C5H10ClN3 (P212121): calculated and measured properties

### Volume
| source | value | notes |
|---|---|---|
| measured | 9.40 Å³/atom | 100 K, diffraction |
| r²SCAN+rVV10 | 9.06 Å³/atom | calculated |